DFT results

compound & symmetry & functional & remark & highest optical phonon frequency at Γ [1/cm] & lab value \\
\hline
Zn2CuTeO6 & P2_1/c, #14 & r2SCAN meta-GGA & without LO-TO splitting & 757 & - \\
Hg5O4Br2 & Ibam, #72 & r2SCAN meta-GGA & without LO-TO splitting & 575 & - \\
CuPdAsO & P4/nmm, #129 & r2SCAN meta-GGA & without LO-TO splitting & 525 & - \\
ZnTi2O2(PO4)2 & Fdd2 & r2SCAN meta-GGA & without LO-TO splitting & 1200 & - \\
Suzuki-type Li6MgCl8 & Fm-3m & r2SCAN meta-GGA & without LO-TO splitting & 399 & - \\
CaLaAlO4 & I4mm & r2SCAN meta-GGA & without LO-TO splitting & 721 & - \\
VSnSr2O6 & P2_1/c, #14 & r²SCAN+U & without LO-TO splitting & 797 & - \\
Ca4Al6O12Te & I-43m & r2SCAN meta-GGA & without LO-TO splitting & 914 & - \\
ordered Sr0.5Ca0.5SO4 & P-3m1, #164 & r2SCAN meta-GGA & has imaginary modes; without LO-TO splitting & 1202 & - \\
ordered Ba1.5Sr0.5NF & Cm, #8 & r2SCAN meta-GGA & without LO-TO splitting & 408 & - \\
PdBaSe2 & Cmcm, #63 & r²SCAN+rVV10 & without LO-TO splitting & 262 & - \\
CoNa2GeO4 & Pmn2_1, #31 & r²SCAN+U & without LO-TO splitting & 768 & - \\
Sb2Se3 & R-3c & r²SCAN+rVV10 & has imaginary modes; without LO-TO splitting & 194 & Sb2Se3 (Pnma): highest zone-centre phonon = 213 cm⁻¹ (at 300 K, by Raman spectroscopy, on a single crystal) \\
ZnAgCaF6 & P4_2nm, #102 & r2SCAN meta-GGA & has imaginary modes; without LO-TO splitting & 492 & - \\
SbP5 & Cm, #8 & r²SCAN+rVV10 & without LO-TO splitting & 457 & - \\
NH4BAsO4F & Cc, #9 & r²SCAN+rVV10 & without LO-TO splitting & 3496 & - \\
CaGe3 & I4/mmm, #139 & r2SCAN meta-GGA & without LO-TO splitting & 224 & - \\
VHfBr6 & P-31m, #162 & r²SCAN+U+rVV10 & without LO-TO splitting & 257 & - \\
WTaCa2O6 & R3, #146 & r²SCAN+U & without LO-TO splitting & 806 & - \\
AlPSe2S2 & P222, #16 & r²SCAN+rVV10 & without LO-TO splitting & 590 & - \\
VMn2F6 & P4_2/mnm, #136 & r²SCAN+U & without LO-TO splitting & 484 & - \\
SnTa3P6O24 & R3, #146 & PBEsol+U & without LO-TO splitting & 1218 & - \\
NaMnO2 & Pmmn & r²SCAN+U & without LO-TO splitting & 631 & - \\
CuSO4·5H2O & P-1, #2 & r²SCAN+rVV10 & has imaginary modes; without LO-TO splitting & 3600 & - \\